Crystal	Space group	Functional	Bulk modulus [GPa]	measured
In4Bi3SbO8	#166	SevenNet-0 (machine-learned potential)	101	-
Li4YLu3Pt4Ge4	#215	PET-OMAD-S (machine-learned potential)	110	-
Cs3TlGa2O6	C2/m	r2SCAN	100	-
HfTe3	#11	r2SCAN+D3(BJ)	37	bulk modulus 45.3 GPa (295 K, high-pressure synchrotron powder diffraction)
CsScCdBr6	#149	PET-MAD-S 1.6 (machine-learned potential)	17	-
RbNa2Au3BiSb	#160	SevenNet-l3i5+D3(BJ) (machine-learned potential)	28	-
Ba2IrGaN	P4/mmm	PBEsol	66	-
BaSrRhO3	#12	PBEsol	112	-